Simulation summary

Crystal, Space group, Case, Theory, Remark, Result, measured
Ge3Si, No. 115, -, PET-OMat-S (machine-learned potential), -, shear modulus (Hill average) 48.21 GPa; Young's modulus (Hill average) 115.6 GPa; energy of mixing from Si and Ge in the Fd-3m structure 17.08 meV/atom; Poisson's ratio (Hill average) 0.199; longitudinal speed of sound in a polycrystal 5.358 km/s; transverse speed of sound in a polycrystal 3.286 km/s, -
AgCo2Cu, No. 8, -, SevenNet-0 (machine-learned potential), doubtful: it relaxed to a cell whose proportions differ from the given one's by over 8%, shear modulus (Hill average) 29.70 GPa; Young's modulus (Hill average) 82.90 GPa; Poisson's ratio (Hill average) 0.396; longitudinal speed of sound in a polycrystal 4.331 km/s; transverse speed of sound in a polycrystal 1.800 km/s; elastic Debye temperature 257.2 K, -
In3Ga4AlN8, Pm, "C substituting for N (site 4 of 8), 6.25% C", PBE, -, lattice constant a 5.797 Å; lattice constant b 3.330 Å; lattice constant c 10.93 Å; mean distance from the doped site to its 4 nearest neighbours 2.068 Å; change in volume per atom 0.715 %, -
Au7Cs3RbSn2, No. 160, -, PBE+D3(BJ), -, calculated band gap 0.00 eV, -
AlN3Sc2 (010) surface, No. 71, film thickness 8.9 Å, LDA, doubtful: it includes the strain energy of another functional's geometry, surface energy 1.40 J/m², -
potassium lutetium tetrafluoride, No. 166, "neutral vacant Lu site, supercell size: 24 atoms, reference: pure elements", PBE+D3, doubtful: it includes the strain energy of another functional's geometry, formation energy 17.14 eV, -
Bi5SbSeTe8, -, 2D sheet, PBEsol, -, calculated band gap 0.80 eV, -
GeNi8Si3, No. 6, "neutral vacant Si site (site 3 of 3), supercell size: 24 atoms", PBEsol, "doubtful: the average over energy may be far from the value at the Fermi level itself, and can even change the other way", density of states within about 0.4 eV of the Fermi level 0.505 states/eV per atom, -
wurtzite boron monophosphide (10-10) surface, -, film thickness 8.3 Å, HSE06@PBE, -, calculated smallest direct gap 2.570 eV, "BP (F-43m): smallest direct gap = 4.25 eV (film, photo- and electroreflectance)"
β-Mn2V2O7, C2/m, -, PBE+U, -, calculated band gap 0.97 eV, "band gap = 1.75 eV (beta, monoclinic thortveitite-like, powder, UV-vis diffuse reflectance)"
4H-ZnS, P63mc, "neutral Zn vacancy (site 2 of 2), under +1.6% of biaxial strain in the (0001) plane, 32-atom cell", PBEsol, "doubtful: the moment doesn't fit the electron count, so bands are partly filled on this k-mesh", calculated widest gap near the Fermi level 1.992 eV; calculated gap between filled and empty levels 0.000 eV, "undoped ZnS (4H, P63mc): band gap = 3.85 eV"
InGaAl2Se6, Pm, -, PET-OMat-S (machine-learned potential), -, volume 27.9 Å³ per atom, -